{"compound": "GaOF", "space_group": "#92", "method": "HSE06, of the electrons alone, at long wavelengths", "refr. index": 1.660, "optical anisotropy Δn": 0.061}
{"compound": "CaGdO2", "space_group": "#166", "system": "He at an interstitial site (He(i))", "method": "DFT (r2SCAN)", "E_bind (single He interstitial) [eV]": -1.75, "relaxation volume of one He interstitial [Å^3]": 7.3, "change in total magnetization of the cell upon insertion of one He atom [Bohr magnetons]": 0.08}
{"compound": "SrAg8Al4", "space_group": "I4/mmm", "method": "DFT (r2SCAN)", "volume per atom [Å^3/atom]": 18.2}
{"compound": "Co7SnSi16", "space_group": "#225", "method": "DFT (r2SCAN)", "formation enthalpy [eV per atom]": -0.23}
{"compound": "Y5Al2Te2", "space_group": "Cmce", "method": "r²SCAN+rVV10", "volume per atom [Å^3/atom]": 27.1}
{"compound": "Y2B3C2", "space_group": "#65", "system": "face: (0 1 0)", "method": "DFT (r2SCAN)", "minimum surface energy among terminations of the (010) plane [J m⁻²]": 1.63}
{"compound": "SrBi2O6", "space_group": "P-31m", "system": "(2-1-11) surface", "method": "DFT (r2SCAN)", "surface energy per unit area [J m⁻²]": 0.82}
{"compound": "BaSrTa2O7", "space_group": "#71", "method": "G0W0@r²SCAN", "calculated electronic energy gap Eg in the G0W0 approximation [eV]": 4.23}
{"compound": "Ag2CuSbSe4", "space_group": "I-42m", "system": "(114) surface", "method": "r²SCAN+rVV10", "surface energy per unit area [J m⁻²]": 0.44}
{"compound": "TlGeF5", "space_group": "#15", "method": "DFT (r2SCAN)", "net magnetic moment μ [Bohr magnetons per atom]": 0.00}
{"compound": "TlGaSe2", "space_group": "#140", "measured": "volume = 26.01 Å³/atom (diffraction)", "method": "r²SCANh", "volume per atom [Å^3/atom]": 26.6}
{"compound": "Ti4ZnIn3", "space_group": "#123", "method": "DFT (r2SCAN)", "largest atomic magnetic moment [Bohr magnetons]": 0.81, "μ_0M_s [T]": 0.00, "Fermi-level spin polarization magnitude [%]": 0.00, "energy by which FM order is favored over the best competing order [meV per magnetic atom]": -6}
{"compound": "half-Heusler LiMgP", "space_group": "F-43m", "system": "(331) surface", "method": "DFT (r2SCAN)", "surface energy per unit area [J m⁻²]": 0.82}
{"compound": "V3Si", "space_group": "P42/n", "system": "(101) surface", "method": "DFT (r2SCAN)", "surface energy per unit area [J m⁻²]": 2.44}
{"compound": "RbAlI3", "space_group": "P21/c", "system": "(110) surface", "method": "r²SCAN+rVV10", "surface energy per unit area [J m⁻²]": 0.20}
{"compound": "BaSm2PtO5", "space_group": "#127", "measured": "volume = 14.64 Å³/atom (diffraction)", "method": "DFT (r2SCAN)", "volume per atom [Å^3/atom]": 14.7}
{"compound": "stannite Cu2ZnSiTe4", "measured": "band gap = 1.47 eV (tetragonal)", "method": "DD-r²SCANH with spin-orbit coupling", "calculated energy band gap [eV]": 0.78}
{"compound": "SrPdSi(0001) surface", "space_group": "#194", "method": "DFT (r2SCAN)", "surface energy per unit area [J m⁻²]": 1.04}
{"compound": "Ga2GeS", "space_group": "#122", "method": "the study of doping limits (r²SCAN+rVV10, against HSE06's band edges)", "p-type pinning level E_pin − E_VBM [eV]": 0.21, "n-type doping limit below the conduction band minimum [eV]": 0.35}
{"compound": "LiWO2(AsO4)", "space_group": "#33", "method": "DFT (r2SCAN)", "net magnetic moment μ [Bohr magnetons per atom]": 0.00}
{"compound": "CaNi2Ge3", "space_group": "I4/mmm", "method": "DFT (r2SCAN)", "bulk modulus B0 [GPa]": 102}
{"compound": "9R perovskite BaSiO3", "system": "Pd incorporated on the Si sublattice (Pd(Si))", "method": "the study of a defect (r²SCAN, against HSE06's band edges)", "defect formation energy (DFE) with EF at the center of the band gap, under defect-favoring growth conditions [eV]": -1.71}
{"compound": "Ag3PS4", "space_group": "#31", "system": "H at an interstitial site (H(i))", "method": "the study of a defect (r²SCAN, against HSE06's band edges)", "defect formation energy (DFE) with EF at the center of the band gap, under defect-favoring growth conditions [eV]": 1.53}
{"compound": "CuNbO3F", "space_group": "P-1", "method": "r²SCAN+rVV10", "largest atomic magnetic moment [Bohr magnetons]": 0.70, "μ_0M_s [T]": 0.00, "energy by which FM order is favored over the best competing order [meV per magnetic atom]": -8}
{"compound": "Ho2In", "space_group": "P63/mmc", "system": "(21-30) surface", "method": "DFT (r2SCAN)", "surface energy per unit area [J m⁻²]": 1.08}
{"compound": "MnAl2O4 spinel", "method": "hybrid DFT (HSE06)", "calculated energy band gap [eV]": 4.59}
{"compound": "Ag8Cd3AuGe4Te12Se4", "space_group": "Cm", "system": "(31-1) surface", "method": "r²SCAN+rVV10", "surface energy per unit area [J m⁻²]": 0.44}
{"compound": "scheelite-type NaDyW2O8", "space_group": "#82", "method": "DFT (r2SCAN)", "density [g/cm3]": 7.50, "signed distance to the hull of all other phases (positive above) [meV/atom]": -25}
{"compound": "Ta5W4", "space_group": "I4/mmm", "system": "(109) surface", "method": "DFT (r2SCAN)", "work function φ [eV]": 4.86}
{"compound": "Bi2CdTiO6", "space_group": "R3", "method": "hybrid DFT (HSE06)", "calculated energy band gap [eV]": 3.94}
{"compound": "Cu3InO6", "space_group": "R-3", "system": "(11-20) surface", "method": "DFT (r2SCAN)", "surface energy per unit area [J m⁻²]": 0.47}
{"compound": "B33 HfPt(110) surface", "space_group": "#63", "method": "DFT (r2SCAN)", "surface energy per unit area [J m⁻²]": 2.00}